First-principles data

alpha-Ti in P63/mmc by TM => volume 17.1 Å³/atom [lab value: volume 17.64 Å³/atom (diffraction)]
GaS in R-3m, +2.25% shear strain between [1-100] and [0001] by rev-vdW-DF2 => energy relative to the unstrained cell 0.317 meV/atom, shear stress 0.195 GPa
SnHgS2 in No. 164 by PBEsol => volume 25.1 Å³/atom
YNi4Al in No. 65 by PBEsol => density of states within about 0.2 eV of the Fermi level 0.548 states/eV per atom, shear modulus (Hill average) 74.40 GPa, Young's modulus (Hill average) 192.3 GPa, Drude plasma energy (mean over directions) 3.904 eV, resistivity times mean free path, ρλ (mean over directions) 13.61 10⁻¹⁶ Ω m², Poisson's ratio (Hill average) 0.292
PtSeBr2 in P21/m by r2SCAN+rVV10 => volume 25.6 Å³/atom
KAlO2 in I-42d by r2SCAN => mean electronic relative permittivity 2.582, long-wavelength refractive index (mean over directions) 1.607, birefringence (extraordinary less ordinary index) -0.005 [lab value: KAlO2 (cubic, Fd-3m): refractive index 1.603 (single crystal, at 589 nm)]
Pb3Zn2Te5 in R3m by r2SCAN+rVV10 => formation energy -0.44 eV/atom
ZnCdSn2Sb4 in No. 82 by PBEsol => calculated band gap 0.00 eV
HgZn4Te5 in No. 160, external pressure of 0.5 GPa by HSE06 => volume 29.9 Å³/atom
B5Bi2As2Sb in R3m, +2% biaxial strain in the (0001) plane, other dimensions held by MACE-MPA-0 (machine-learned potential) => lowest optical phonon at the zone centre (negative if imaginary) 42.27 cm⁻¹
Li2Al2Se3Te in No. 5 by r2SCAN => static dielectric constant 7.3
NiZnAl in No. 131 by LDA => volume 14.2 Å³/atom
SrSnN in P4/nmm by PET-OMAD-S (machine-learned potential) => volume 20.5 Å³/atom
Cs4H2ClBr in No. 10, external pressure of 6 GPa by PBEsol (remark: doubtful: it relaxed to a cell whose proportions differ from the given one's by over 8%) => volume 27.4 Å³/atom
KLi2As in No. 166 by r2SCAN => electron effective mass 0.24 m_e
Pt3Cd in Pm-3m, -1.6% biaxial strain in the (001) plane by PBEsol => density of states within about 0.2 eV of the Fermi level 0.886 states/eV per atom, mean Fermi velocity 4.445 10⁵ m/s, energy relative to the unstrained cell 5.387 meV/atom, mean in-plane stress, positive in tension -3.667 GPa
RbKSe in Pnma by HSE06 => volume 36.6 Å³/atom
CsKCd2AsP in C2/m by r2SCAN => electron effective mass 0.05 m_e
BaAg2HfSe2S2 in C2 by r2SCAN => hole mass (harmonic mean over directions) 0.423 m_e, shear modulus (Hill average) 10.94 GPa, Young's modulus (Hill average) 29.61 GPa, highest zone-centre vibration of the computed cell 356.2 cm⁻¹, energy of mixing from BaAg2HfSe4 and BaAg2HfS4 in the I222 structure 3.617 meV/atom, Poisson's ratio (Hill average) 0.353
In2Al2NAs3 in No. 156 by Hartree-Fock => volume 22.8 Å³/atom
NbRuNiAl in No. 99 by AM05 => density of states within about 0.2 eV of the Fermi level 0.869 states/eV per atom, mean Fermi velocity 3.300 10⁵ m/s
B5PAs2Sb2 in No. 44 by HSE12s => electron effective mass 0.34 m_e
LaYCo in No. 71, external pressure of 4 GPa by PET-OMat-S (machine-learned potential) => lowest optical phonon at the zone centre (negative if imaginary) 31.79 cm⁻¹
NbMo2Si6 in C222 by PET-OMat-S (machine-learned potential) => bulk modulus 194 GPa